Computed values

Calculations on a freestanding sheet of ordered NbS0.5TeSe0.5 with HSE03 yield a theoretical bandgap of 0.00 eV.

With PBEsol, we obtain for face-centered cubic Ru(001) surface (9.5 Å thick) a theoretical bandgap of 0.00 eV. Experiment gives bulk Ru (P63/mmc) a band gap of 0 eV (a metal, no gap).

With r²SCAN+D3(BJ), we obtain for Bi3SbS2TeSe3 (space group Cm) a mean bond length at the Te site for 3-fold coordination of 2.981 Å and a mean bond length at the Se site for 3-fold coordination of 2.903 Å.

With PBE+D3(BJ), we obtain for a freestanding sheet of tetradymite-type Bi2SeTe2 (space group R-3m) (2L) an EA of 4.60 eV.